Simulation summary

Calculations on inverse spinel NiFe2O4 in Imma, No. 74 with revPBE yield a formation energy per atom of -1.04 eV atom⁻¹. When NiFe2O4 (cubic, Fd-3m) is measured, the formation enthalpy is -1077 kJ/mol, or -1.595 eV/atom. With GGA-PBEsol, we obtain for Mg2Cu in Fddd, No. 70 a formation energy per atom of -0.10 eV atom⁻¹. In the lab, it shows a formation enthalpy of -28.65 kJ/mol (calorimetry). Calculations on SrSeO4 in P21/c with revPBE+D3 yield a formation energy per atom of -1.70 eV atom⁻¹. When it is measured, the formation enthalpy is -1143 kJ/mol, or -1.974 eV/atom (298 K). With BLYP, we obtain for natisite-type Li2TiGeO5 a formation energy per atom of -2.44 eV atom⁻¹. Calculations on SrBi2Nb2O9 in Cmc21 with HSE06, corrected for spin-orbit coupling yield a formation energy per atom of -2.25 eV atom⁻¹. Calculations on NdAlGe in I41md, No. 109 with MS2 yield a formation energy per atom of -0.74 eV atom⁻¹. With B3LYP, we obtain for RbOs2O6 β-pyrochlore a formation energy per atom of -1.26 eV atom⁻¹. Calculations on AlB2-type ScB2 with BLYP yield a formation energy per atom of -0.81 eV atom⁻¹. Experimentally, it has a formation enthalpy of -63.3 kcal/mol (298 K). Calculations on EuIrGe3 in I4mm, No. 107 with vdW-DF2 yield a formation energy per atom of -0.48 eV atom⁻¹. Calculations on Li2SiO3 in Cmc21, No. 36 with HSE yield a formation energy per atom of -2.63 eV atom⁻¹. Experiment gives it a formation enthalpy of -1649.5 kJ/mol (orthorhombic, 298.15 K). Calculations on zinc-blende GaP with PET-OMATPES (a learned potential that was trained on r2SCAN), at its own relaxed structure and not DFT's yield a formation energy per atom of -0.52 eV atom⁻¹. As measured, GaP (F-43m) has a formation enthalpy of -103.8 kJ/mol, or -0.5379 eV/atom (from red phosphorus). Calculations on MoBr3 in Pmmn, No. 59 with GGA-PBEsol yield a formation energy per atom of -0.55 eV atom⁻¹. Measurements on MoBr3 (phase not stated) find a formation enthalpy of -0.736 eV/atom (298 K). With GGA-PBE, we obtain for ReSi in P213, No. 198 a formation energy per atom of -0.28 eV atom⁻¹. In the lab, it shows a formation enthalpy of -42.6 kJ/mol (298 K). Calculations on Ba2B6O9(OH)4 in P21, No. 4 with B3LYP yield a formation energy per atom of -2.44 eV atom⁻¹. With r2SCAN, corrected for spin-orbit coupling, we obtain for Cd4As2I3 in Pa-3 a formation energy per atom of -0.46 eV atom⁻¹. With RPA, we obtain for cubic Laves phase SmRh2 (based on the r2SCAN crystal structure) a formation energy per atom of -0.71 eV atom⁻¹. In the lab, it shows a formation enthalpy of -196.5 kJ/mol (direct synthesis calorimetry at 1273 K). Calculations on HgCr2Se4 in Fd-3m, No. 227 with BEEF-vdW yield a formation energy per atom of -0.44 eV atom⁻¹. Calculations on B33 ZrNi in Cmcm with r²SCAN yield a formation energy per atom of -0.46 eV atom⁻¹. Experimentally, it has a formation enthalpy of -97.1 kJ/mol (powder, calorimetry). Calculations on K2SiO3 in P21/c, No. 14 with optB86b-vdW yield a formation energy per atom of -2.47 eV atom⁻¹. Measurements on K2SiO3 (phase not stated) find a formation enthalpy of -357.1 kcal/mol (single crystal, 298 K). With HSEsol, we obtain for RbTiO(AsO4) in Pna21 a formation energy per atom of -2.31 eV atom⁻¹. Calculations on cubic BSb with r²SCAN yield a formation energy per atom of 0.31 eV atom⁻¹. Calculations on Ca3Cr2Si3O12 in Ia-3d, No. 230 with rVV10 yield a formation energy per atom of -2.95 eV atom⁻¹. In experiments on Ca3Cr2Si3O12 (Ia-3d), the formation enthalpy is -6034.6 kJ/mol (uvarovite, 298 K). Calculations on Na2ZnGe2Se6 in I4/mcm with GGA-PBEsol yield a formation energy per atom of -0.59 eV atom⁻¹. With r2SCAN+D3, we obtain for Rb5Li6B11O22 in C2, No. 5 a formation energy per atom of -2.53 eV atom⁻¹. With rVV10, we obtain for AgPd(IO3)3 in P-1 a formation energy per atom of -0.40 eV atom⁻¹. Calculations on ZnWO4 in P2/c with vdW-DF-cx yield a formation energy per atom of -2.02 eV atom⁻¹. When ZnWO4 (P2/c) is measured, the formation enthalpy is -1230.9 kJ/mol (monoclinic, 298 K). With r²SCAN, we obtain for γ-CuI a formation energy per atom of -0.19 eV atom⁻¹. As measured, it has a formation enthalpy of -67.8 kJ/mol, or -0.351 eV/atom (marshite, 298 K). With r2SCANh, we obtain for ScSI in Pmmn a formation energy per atom of -1.93 eV atom⁻¹. With vdW-DF2, we obtain for 1T-GeI2 a formation energy per atom of -0.41 eV atom⁻¹. When it is measured, the formation enthalpy is -88.002 kJ/mol (298 K). With PET-OMat (a learned potential that was trained on PBE), at its own relaxed structure and not DFT's, we obtain for full-Heusler Co2TiSi a formation energy per atom of -0.68 eV atom⁻¹. When it is measured, the formation enthalpy is -245 kJ/mol (give or take 0.018, at 298 K, by direct synthesis calorimetry). Calculations on V4O7 in P-1, No. 2 with revTPSS yield a formation energy per atom of -2.37 eV atom⁻¹. In experiments on it, the formation enthalpy is -2692 kJ/mol, or -2.536 eV/atom (powder, 298.15 K, combustion calorimetry). With HSE, we obtain for pyrochlore Y2Ti2O7 in Fd-3m a formation energy per atom of -3.50 eV atom⁻¹. In the lab, it shows a formation enthalpy of -3874 kJ/mol (298 K).